VN (space group I41md) by LDA -> average volume per atom 8.2 Å3/atom; vs measured: VN (Fm-3m): volume = 8.82 Å³/atom (293 K, diffraction)
MgZnSSe (space group R3m), at 1 GPa by LDA -> average volume per atom 22.0 Å3/atom
BaLaN4 (space group C2) by PBEsol -> average volume per atom 15.7 Å3/atom
RhZn₂Al (space group I-4m2) by PBEsol -> average volume per atom 13.5 Å3/atom
BaWS4 (space group I41/a) by PET-MAD-S 1.6 (machine-learned potential) -> average volume per atom 28.6 Å3/atom
ordered In₀.₁₂₅Ga₀.₆₂₅Al₀.₂₅P (space group R3m) by GFN1-xTB (tight binding) -> average volume per atom 22.5 Å3/atom
NaLi₂LaBi₂ (space group P-3m1) by PET-OMat-S (machine-learned potential) -> average volume per atom 26.3 Å3/atom
Ni3ZnC (space group Pm-3m) by LDA -> average volume per atom 10.0 Å3/atom
RbOsF6 (space group R-3m) by vdW-DF-C09 -> average volume per atom 15.7 Å3/atom
YMnFeSi2 (space group I-4m2) by SevenNet-l3i5 (machine-learned potential) -> average volume per atom 15.5 Å3/atom
RbCl₂F (space group P4/mmm), -0.5% axial strain in the [100] direction by HSE06 -> average volume per atom 27.8 Å3/atom
Ti₃Cu₄Si₂ (space group P-62m) by HSE06 -> average volume per atom 13.6 Å3/atom
Mg₇Ga (space group P-6m2) by PBEsol -> average volume per atom 21.4 Å3/atom
MgSn2HgTe4 (space group P2/m) by PBEsol -> average volume per atom 28.8 Å3/atom
ordered Mo₀.₅W₀.₅Se₁.₅Te₀.₅ (space group P3m1) by HSE06+D3(BJ) -> average volume per atom 19.8 Å3/atom
Cs₂TlTaSe₄ (space group I-42m) by MACE-MPA-0+D3(BJ) (machine-learned potential) -> average volume per atom 35.2 Å3/atom
ordered Cs₀.₅Na₀.₅MgAs (space group P4mm) by LDA -> average volume per atom 27.2 Å3/atom
Bi₃AsS₆ (space group R3m) by MACE-MPA-0+D3(BJ) (machine-learned potential) -> average volume per atom 24.3 Å3/atom
TiSe₂Br₂ (space group C2/m) by r2SCAN+D3(BJ) -> average volume per atom 25.4 Å3/atom
TiCoCuIn (space group F-43m) by LDA -> average volume per atom 13.5 Å3/atom
GeSn₂ (space group P3m1) by PBEsol -> average volume per atom 30.8 Å3/atom
YAu₂Zn₃ (space group P6/mmm) by LDA -> average volume per atom 17.0 Å3/atom
Ba₂RhPd (space group R3m), +1.5% axial strain in the [1-100] direction by PET-OMAD-S (machine-learned potential) -> average volume per atom 37.2 Å3/atom
CdTlPSe (space group R3m) by PBEsol -> average volume per atom 27.7 Å3/atom